Compound; Symmetry; Case; Theory; Result; measured
ordered GaTe0.25Se0.75; P6_3mc, #186; [1-100] axis strained uniaxially by +1%; HSE06@PBE; computed lowest direct band-gap energy E_dir 0.987 eV; -
C3H6Cl6Si3; P-1, #2; under 1 GPa pressure; r2SCAN+D3(BJ); computed lowest direct band-gap energy E_dir 5.864 eV; -
fluorite-type SiO2; Fm-3m; -; DD-PBE0; computed lowest direct band-gap energy E_dir 4.387 eV; SiO2 (P42/mnm): optical gap 8.75 eV (single crystal, 290 K, optical absorption threshold)
NaAu3HfTe4; P-43m; -; hybrid DFT (HSE06); computed lowest direct band-gap energy E_dir 1.653 eV; -
LaAuOS; Cmme, #67; -; DFT (PBEsol); computed lowest direct band-gap energy E_dir 0.913 eV; -
Mn2SnSe4; I-42m; -; hybrid DFT (HSE06); "computed lowest direct band-gap energy E_dir 1.910 eV; largest atomic spin magnetic moment 4.347 Bohr magnetons"; -
9R perovskite barium metasilicate; -; -1.5% (0001) biaxial strain; TM; computed lowest direct band-gap energy E_dir 4.423 eV; -
Ba2HfO4; I4/mmm, #139; biaxially strained by +1% in the (110) plane, cell otherwise fixed; rVV10; computed lowest direct band-gap energy E_dir 3.514 eV; -